Task: estimate the MACE-MPA-0+D3(BJ) (machine-learned potential) result for Br₂Cl₃IRb₂S (space group Fmm2).
Answer: E_f -1.16 eV atom⁻¹

Task: estimate the r2SCAN meta-GGA result for HfO₈SiTi₂ (space group Cmm2).
Answer: E_f -3.24 eV atom⁻¹

Q: What does rVV10 give for Se₄Tl₃V (space group I-43m)?
A: The E_f is -0.53 eV atom⁻¹.

Task: estimate the rMS-RPBEl result for Ba2VO4 (space group I4/mmm).
Answer: net spin moment 0.14 μB/atom

Q: What does r2SCAN meta-GGA give for BiMoN₃ (space group Cmcm) (-3% biaxial strain in the (001) plane) (remark: without LO-TO splitting)?
A: The top zone-centre optical mode is 895 cm^-1.

Task: estimate the HSE06 hybrid DFT result for AlCOY (space group P6₃mc).
Answer: bulk modulus 165 GPa

Q: What does HSE06 hybrid DFT give for AlB2-type B₂Hf (space group P6/mmm) (+2% uniaxial strain along [1-100])?
A: The V/N is 10.0 A^3/atom.
In experiments on unstrained B2Hf (P6/mmm), the volume is 9.90 Å³/atom (diffraction).

Q: What does optB88-vdW give for CdO₄PRb (space group I-4)?
A: The V/N is 19.1 A^3/atom.

Task: estimate the DFT-LDA result for CdCuInS₃ (space group Cm).
Answer: V/N 21.6 A^3/atom

Q: What does r2SCAN meta-GGA give for FeO₃Sc (space group Amm2) (remark: not the ground state)?
A: The E_f is -2.67 eV atom⁻¹.

Q: What does HSE06 hybrid DFT give for BiRbTe₂ (space group R-3m)?
A: The calculated smallest direct gap is 1.807 eV.

Q: What does r2SCANh give for MnO₂Se₂Sr₂Zn (space group Cm) (on the lattice of Sr2MnZnO2S2)?
A: The calculated energy band gap is 2.99 eV.

Q: What does r2SCAN meta-GGA give for C₂NVW₂ (space group Amm2) (remark: doubtful)?
A: The electron-phonon resistivity at 300 K is 19.5 μΩ-cm.

Task: estimate the MACE-MPA-0 (machine-learned potential) result for Au₃BCa (space group P-6m2).
Answer: minimum optical phonon frequency ω_min at the Γ point (imaginary modes negative) -37.76 cm^-1

Q: What does TM give for AsAuCu₂Se₄ (space group I-42m)?
A: The density of states within about 0.4 eV of the Fermi energy is 0.301 states/eV per atom.

Q: What does HSE06 hybrid DFT give for InTi₂ (space group Cmcm) (-2.25% biaxial strain in the (001) plane)?
A: The calculated energy band gap is 0.00 eV.

Task: estimate the r2SCAN+SOC result for CHf₅N₄ (space group I4/m) (at 6 GPa).
Answer: V/N 11.5 A^3/atom

Q: What does TPSS give for HfZrTi2As2 (space group I4mm)?
A: The calculated energy band gap is 0.00 eV.

Task: estimate the SCAN+rVV10 result for GaGeLaY (space group C2).
Answer: density of states within about 0.4 eV of the Fermi energy 0.673 states/eV per atom

Task: estimate the SCAN result for CrCu₃ (space group Pm-3m) (remark: not the ground state).
Answer: net spin moment 1.10 μB/atom

Task: estimate the PET-OMat-S+D3(BJ) (machine-learned potential) result for O₁₀Ta₃V (space group P1).
Answer: V/N 11.7 A^3/atom

Q: What does HSE06 hybrid DFT give for Pb₃SSnTe₃ (space group R3m) (-2% uniaxial strain along [0001])?
A: The V/N is 31.6 A^3/atom.

Task: estimate the rSCAN result for BIr (space group P4/nmm).
Answer: density of states within about 0.2 eV of the Fermi energy 0.298 states/eV per atom and mean carrier speed at the Fermi energy 5.739 10⁵ m/s

Task: estimate the DFT-LDA result for Ir₂Li₃Pd (space group Cmmm).
Answer: density of states within about 0.2 eV of the Fermi energy 0.808 states/eV per atom

Q: What does HISS give for Pb2IrRhN2 (space group Pmmm)?
A: The V/N is 18.6 A^3/atom.

Q: What does DFT (PBEsol) give for FeIr₂Ni (space group I-4m2)?
A: The polycrystalline longitudinal sound velocity is 5.264 km s⁻¹, the polycrystalline shear wave velocity is 2.897 km s⁻¹ and the elastic-constant Debye temperature TD is 415.0 K.

Q: What does r2SCAN meta-GGA give for Nb₂ZnZr₂ (space group I4/mmm)?
A: The ρph(300 K) in the ab plane is 37.53 μΩ-cm, the e-ph resistivity at room temperature (I ∥ c) is 102.1 μΩ-cm, the total EPC strength λ is 0.996 and the average distance an electron travels between collisions at room temperature is 2.161 nm.

Q: What does DFT (PBEsol) give for ErKPo₂ (space group P6₃/mmc)?
A: The density ρ is 7.002 g/cm³, the mean nearest-neighbour distance is 3.250 Å, the a-axis length is 4.544 Å, the c lattice constant is 16.56 Å and the average distance from the Er site to its 6 nearest neighbors is 3.147 Å.

Q: What does evGW0@r2SCAN give for BiK₂LaSe₄ (space group P2/m)?
A: The calculated energy band gap is 2.83 eV.

Q: What does DFT (PBEsol) give for Ga2AlIn4P7 (space group Imm2)?
A: The me* is 0.09 m_e.

Task: estimate the r2SCAN+D3(BJ)-ATM result for AuBa₂O₄Sc (space group P4/mmm).
Answer: static k value 18.3

Q: What does DFT-LDA give for HfP₃Y₂ (space group I4/mmm)?
A: The V/N is 19.7 A^3/atom.